{"compound": "ScIr2RhB2", "space_group": "Cmmm", "method": "MS0", "calculated bandgap [eV]": 0.00}
{"compound": "NaBiSSe", "space_group": "R3m", "method": "DSH", "calculated bandgap [eV]": 2.08}
{"compound": "AgPbSeF", "space_group": "P4/nmm, tetragonal", "system": "(001) biaxial strain, ε_∥ = -1.5%, ε_⊥ = 0", "method": "HISS", "calculated bandgap [eV]": 2.30}
{"compound": "Y3CuSnSe7 (yttrium copper tin selenide)", "space_group": "P63, hexagonal", "system": "at the lattice parameters of La3CuSnSe7", "method": "DD-RSH-CAM", "calculated bandgap [eV]": 2.48}
{"compound": "Y-Zn-Al compound Y2ZnAl", "space_group": "Amm2, orthorhombic", "method": "r2SCAN+SOC", "calculated bandgap [eV]": 0.00}
{"compound": "HfZrTi2Ge2Si6", "space_group": "C2, monoclinic", "method": "PBEsol+DMFT", "calculated bandgap [eV]": 0.00}
{"compound": "ScGa2AlN4 (scandium gallium aluminum nitride)", "space_group": "P3m1, trigonal", "method": "HSE06", "calculated bandgap [eV]": 3.71}
{"compound": "Pb4GeS3Se2", "space_group": "I4mm, tetragonal", "method": "LDA", "calculated bandgap [eV]": 0.59}
{"compound": "BaCu2O2", "space_group": "I41/amd", "method": "mBJ", "calculated bandgap [eV]": 1.62}
{"compound": "chalcopyrite ZnSiSb2", "system": "+1% equibiaxial strain in (100)", "method": "HSE06", "calculated bandgap [eV]": 1.15}
{"compound": "C4Ge3Si3", "space_group": "Imm2, orthorhombic", "method": "r2SCAN", "calculated bandgap [eV]": 0.00}
{"compound": "ullmannite-type IrBiS", "method": "r2SCAN+D3(BJ)", "calculated bandgap [eV]": 0.99}
{"compound": "BPS4", "space_group": "I222", "method": "vdW-DF-C09", "calculated bandgap [eV]": 1.49, "expt.": "BPS4 (alloy, Ibam): band gap 3.3 eV (UV-vis-NIR spectroscopy)"}
{"compound": "SnWSSe3", "space_group": "P3m1, trigonal", "system": "at the lattice parameters of TiWSSe3", "method": "SCAN", "calculated bandgap [eV]": 0.00}
{"compound": "Mg2Ag4Si2SeS7", "space_group": "Pm, monoclinic", "method": "HSEsol", "calculated bandgap [eV]": 2.40}
{"compound": "Ta2S5", "space_group": "C2/m", "method": "HSE06", "calculated bandgap [eV]": 0.42}
{"compound": "Sc-Pt-Cu compound ScPtCu2", "space_group": "P4/mmm, tetragonal", "system": "P = 10 GPa", "method": "HSE06", "calculated bandgap [eV]": 0.00}
{"compound": "MgZr2Rh3", "space_group": "P4/mmm", "system": "on the lattice of MgTi2Rh3", "method": "HSE06", "calculated bandgap [eV]": 0.00}
{"compound": "CaCuGe (calcium copper germanide)", "space_group": "P63/mmc, hexagonal", "method": "HSE06", "calculated bandgap [eV]": 0.00}
{"compound": "Y3AgZn2", "space_group": "P4/mmm", "method": "HISS", "calculated bandgap [eV]": 0.00}
{"compound": "Y2CuGa", "space_group": "Fm-3m", "method": "HISS", "calculated bandgap [eV]": 0.00}
{"compound": "YCuSnSe2S", "space_group": "Cc", "system": "+2.4% biaxial strain in the (100) plane, other dimensions held", "method": "HSE06", "calculated bandgap [eV]": 2.00}
{"compound": "Rb5NaC2O6F2", "space_group": "Pm, monoclinic", "method": "HISS+SOC", "calculated bandgap [eV]": 5.74}
{"compound": "Ba2LaNbO6", "space_group": "I4/m", "method": "revM11", "calculated bandgap [eV]": 10.24}
{"compound": "MgRhPtAl", "space_group": "F-43m", "method": "HSE06", "calculated bandgap [eV]": 0.00}
{"compound": "CoAlF5", "space_group": "Immm", "method": "HSE06", "calculated bandgap [eV]": 5.05}
{"compound": "Cd4ZnS4Se", "space_group": "R3m, rhombohedral", "method": "LMBJ", "calculated bandgap [eV]": 2.60}
{"compound": "WN", "space_group": "Pm-3m", "system": "+2% biaxial strain in the (001) plane, other dimensions held", "method": "HSE06", "calculated bandgap [eV]": 0.00}
{"compound": "Lu2O2Te", "space_group": "P-3m1, trigonal", "method": "DD-RSH-CAM+SOC", "calculated bandgap [eV]": 1.01}
{"compound": "RbNaLi2Te2 (rubidium sodium lithium telluride)", "space_group": "P4mm, tetragonal", "method": "PBEsol+SOC", "calculated bandgap [eV]": 1.52}
{"compound": "beta-beryllium monoxide", "system": "P = 10 GPa", "method": "HSE06", "calculated bandgap [eV]": 9.48, "expt.": "BeO (wurtzite, P63mc) at ambient pressure: band gap 10.6 eV"}
{"compound": "Ir3Se8", "space_group": "R-3", "method": "HSE06", "calculated bandgap [eV]": 0.00}